Calculated properties

| Compound | Space group | Functional | Remark | Result | measured |
|---|---|---|---|---|---|
| BaRhP (barium rhodium phosphide) | #198 | r2SCAN | - | spin polarisation of the current, negative for the minority spin 0.0 %; lowest plasma frequency of any direction 2.29 eV; highest plasma frequency of any direction 2.29 eV; resistivity times mean free path 39.9 10⁻¹⁶ Ω m²; resistivity times mean free path, along the best axis 39.9 10⁻¹⁶ Ω m²; resistivity times mean free path, along the worst axis 39.9 10⁻¹⁶ Ω m² | - |
| AuBI4 | P-42c | r²SCAN+rVV10 | - | magnetic moment 0.00 μB per atom | - |
| CdBiSe2I | #12 | vdW-DF3-opt2 | - | magnetic moment 0.00 μB per atom | - |
| half-Heusler BiNiMg | - | r²SCAN+rVV10, for the best-conducting or the mean polarisation | above a zero of ε1 at 1.97 eV that is too damped to count | energy of the lowest plasmon for the best-conducting or the mean polarisation 14.46 eV | - |
| Na2CsPS4 | #121 | r²SCAN+rVV10 | - | density 2.63 g/cm³; energy above competing phases 25 meV/atom; cohesive energy 3.46 eV/atom | - |
| Y3Al2Si4 (yttrium aluminum silicide) | #187 | r2SCAN | - | density 4.03 g/cm³; energy above competing phases 46 meV/atom; cohesive energy 4.86 eV/atom; states at Fermi level 0.44 per eV per atom | - |
| PWO | #13 | HSE06 | - | calculated least direct gap 3.27 eV | PbWO4 (scheelite, I41/a): band gap 3.9 eV |
| Mn2Ga2S5 (manganese gallium sulfide) | #164 | r²SCAN+rVV10 | - | electron effective mass 0.27 electron masses | - |
| BiGaO3 (bismuth gallium oxide) | #6 | r2SCAN | without LO-TO splitting | highest zone-center phonon 647 cm⁻¹ | - |
| Li2TlBi3F16 | P-4 | r2SCAN | - | formation energy -2.43 eV per atom | - |
| intermetallic ScTiIr | #62 | PBE | - | magnetic moment 0.00 μB per atom | - |
| intermetallic Ca3Zn2Ga2 | #12 | r²SCAN+rVV10 | - | spin polarisation of the current, negative for the minority spin 0.0 %; root-mean-square Fermi velocity 4.01 10⁵ m/s; lowest plasma frequency of any direction 1.74 eV; resistivity times mean free path 29.4 10⁻¹⁶ Ω m²; resistivity times mean free path, along the best axis 20.9 10⁻¹⁶ Ω m²; resistivity times mean free path, along the worst axis 66.3 10⁻¹⁶ Ω m² | - |
| HgAsO3 | #162 | HSE06+D3 | - | calculated band gap 2.73 eV | - |
| B2 AlPd | - | r2SCAN | - | formation energy -0.89 eV per atom | AlPd (phase not stated): formation enthalpy -180 kJ/mol, or -0.95 eV/atom |
| WSi (tungsten silicide) | #198 | PBEsol | - | density 12.36 g/cm³; states at Fermi level 0.56 per eV per atom | - |
| intermetallic CsYbAuHg3 | #156 | PBEsol | - | volume 30.1 Å³ per atom | - |
| Li2MgBr4 (lithium magnesium bromide) | #7 | r2SCAN | - | volume 28.6 Å³ per atom | - |
| RbCaAg2Te4 | I4mm | anisotropic Eliashberg theory in PBEsol | - | superconducting temperature by anisotropic Eliashberg theory 3.2 K | - |
| KBr2Cl | #10 | r²SCAN+rVV10 | - | lowest optical vibration at Γ 46 cm⁻¹; highest vibration at Γ, with the longitudinal shift 250 cm⁻¹ | - |
| Na3RhSi (sodium rhodium silicide) | #129 | r2SCAN | - | magnetic moment 0.00 μB per atom | - |
| Li2NiAt6 | P-31m | r2SCAN | - | volume 36.5 Å³ per atom | - |
| K2Pb2O3 | I213 | HSE06 | - | calculated band gap 2.26 eV | - |
| russellite bismuth tungstate | - | r2SCAN | without LO-TO splitting | highest zone-center phonon 985 cm⁻¹ | highest zone-centre phonon 816 cm⁻¹ (orthorhombic Aurivillius, powder, 300 K, Raman) |
| LaRh3B (lanthanum rhodium boride) | #221 | r2SCAN | - | resistivity at 300 K of a square wire 8 nm wide in r2SCAN 45.2 μΩ cm | - |